Within r²SCAN, the V_Sb (q = 0) defect (site 2 of 2) in ordered LaP0.2Sb0.8 (I4/mmm, No. 139) (30-atom host supercell) is found to have a mean outward shift of the defect site's first shell of neighbours of 0.056 Å and a largest shift of a host atom of 0.142 Å.
Ni3Sn7 (Im-3m) was studied in HSE06 (remark: doubtful), where its density of states within about 0.4 eV of the Fermi level equals 0.389 states/eV per atom.
GaPd2RhSc4 (R-3m, No. 166) was studied in r²SCAN, where its lattice constant a equals 4.650 Å and its lattice constant c equals 22.83 Å.
NbVCo2 (P4/mmm) was studied in HSE06, where its computed band gap equals 0.0 eV.
The S_B defect (6-fold site) in B3Ru2 (P6_3/mmc, No. 194) (1 out of 24) was studied in r²SCAN, where its substitution energy equals 2.5 eV.
Within PBEsol, the Ag_Si defect (site 1 of 2) in 4H-CSi (1 out of 16) (remark: doubtful) is found to have a net spin moment of the cell of 0.995 μB.
The (001) surface of ScCo4Sn2Ge4 (I-42m) (4.1 Å film) was studied in r²SCAN, where its mean distance to the nearest neighbour equals 2.452 Å, its distance between the film's outermost nuclei equals 3.624 Å and its shortest distance between two atoms equals 2.372 Å.
Within mBEEF, the V_Bi (q = 0) defect in AlBiMg2O6 (R3, No. 146) (40-atom host supercell) is found to have a net spin moment of the cell of 5 μB and a largest spin moment on one atom of 0.656 μB.
Within PBEsol, AlBBiGa4N4Sb (Cm, No. 8) is found to have a computed band gap of 0.0 eV.
Within HSE06, the Cl_Br (q = 0) defect in ordered LiCl0.75Br0.25 (Pm-3m, No. 221) (32-atom host supercell) is found to have a computed widest gap near the Fermi level of 7.396 eV and a computed gap between filled and empty levels of 7.396 eV.
A neutral Ge vacancy (site 1 of 2) in Ba2CuGe3 (Fmmm) (24-atom cell) was studied in LDA, where its density of states within about 0.4 eV of the Fermi level equals 0.458 states/eV per atom.
InPbPd (Ima2, No. 46) was studied in LDA, where its density of states within about 0.4 eV of the Fermi level equals 0.372 states/eV per atom and its energy of mixing from PdIn2 and PdPb2 in the I4/mcm structure equals 2.074 meV/atom.
The (001) facet of AsCrTe (P2_13, No. 198) (film 12.5 angstroms in thickness) was studied in PBEsol, where its net magnetic moment equals 1.0 μB per atom.
Within PET-OMat-S+D3(BJ) (machine-learned potential), the Ti_Cu defect in chalcostibite CuS2Sb (1 out of 8) is found to have a substitution energy of -0.9 eV.
CoHfRuSc (P4mm, No. 99) was studied in PBEsol, where its transverse speed of sound in a polycrystal equals 2.757 km/s and its elastic Debye temperature equals 366.8 K.
The (100) surface of Cu8Al3 (C2/m) (4.0 Å film) was studied in r²SCAN (remark: doubtful), where its density of states within about 0.2 eV of the Fermi level equals 0.404 states/eV per atom.
Within HSE06, vanadium at the Nb position (6-fold site) in hexagonal perovskite Ba5Nb4O15 (1 out of 4) (remark: doubtful: it includes the strain energy of another functional's geometry) is found to have a substitution energy of 2.2 eV.
Within revTPSS, Mo2S2SeTe (R3m) is found to have a computed widest gap near the Fermi level of 0.504 eV and a computed gap between filled and empty levels of 0.504 eV.
A (11-20) thin film of Al5Co2NiRu2 (around 8 Å in thickness, indices relative to the ordered structure's axes, outermost Al exchanged for Cu) was studied in r²SCAN, where its density of states within about 0.2 eV of the Fermi level equals 0.550 states/eV per atom, its spin polarisation near the Fermi level equals -21.55 % and its largest spin moment on one atom equals 1.849 μB.
Within r²SCAN, the V_Ge (q = 0) defect in GeSiSn (P-3m1, No. 164) (24-atom host supercell) is found to have a density of states within about 0.4 eV of the Fermi level of 0.271 states/eV per atom.
The (110) facet of B20 AlPd (film 10.3 angstroms in thickness) was studied in r²SCAN (remark: doubtful), where its density of states within about 0.2 eV of the Fermi level equals 0.408 states/eV per atom.
A neutral Ge interstitial in Sn2Ge13Si (Cm) (32-atom cell) was studied in r²SCAN, where its largest shift of a host atom equals 1.579 Å.
Within PBEsol+DMFT, FeHf5Mn4 (P4/mmm, No. 123) is found to have a computed band gap of 0.0 eV.
Within BLYP+U, the (010) facet of As2Cr (Cmc2_1, No. 36) (film 5.7 angstroms in thickness) is found to have a net magnetic moment of 1.1 μB per atom.
Within r²SCAN, orthorhombic TiNiSi (Pnma) is found to have a lattice constant a of 6.127 Å, a lattice constant b of 3.641 Å and a lattice constant c of 6.967 Å. Measurements on it find a = 6.139 Å (powder, Guinier X-ray diffraction, on the paper's own axes).
Within r²SCAN, the (100) facet of La2Mg2NSb2 (I4/mmm, No. 139) (film 9.1 angstroms in thickness) is found to have a surface energy of 0.9 J/m².
The Sn_Nb defect in La3NbO7 (C222_1, No. 20) (1 out of 4) was studied in r²SCAN, where its lattice constant a equals 7.779 Å, its lattice constant b equals 11.05 Å, its lattice constant c equals 7.849 Å, its mean distance from the doped site to its 6 nearest neighbours equals 2.079 Å and its change in volume per atom equals 0.378 %.
The Hf_Ta defect (site 1 of 2) in 6R-S2Ta (1 out of 8) was studied in HISS (remark: doubtful: the cells may differ in a second way, such as a distortion that only some of them made, so their differences needn't come from the stated change), where its density of states within about 0.4 eV of the Fermi level equals 0.318 states/eV per atom.
Within BEEF-vdW, the V_S (q = 0) defect (5-fold site) in La6S8Y (I4/mmm, No. 139) (30-atom host supercell) is found to have a density of states within about 0.4 eV of the Fermi level of 0.608 states/eV per atom.
The (101) facet of CrMn4Nb5 (P4/mmm, No. 123) (film 11.9 angstroms in thickness) was studied in PET-OMat-S (machine-learned potential), where its surface energy equals 2.8 J/m².
The (110) surface of InGaAlP3 (Cmc21) (7.7 Å film) was studied in PBEsol+D3(BJ), where its electron affinity equals 3.7 eV.
The (010) facet of Al3Ni7 (C2/m, No. 12) (film 3.6 angstroms in thickness) was studied in MACE-MPA-0 (machine-learned potential), where its surface energy equals 2.1 J/m².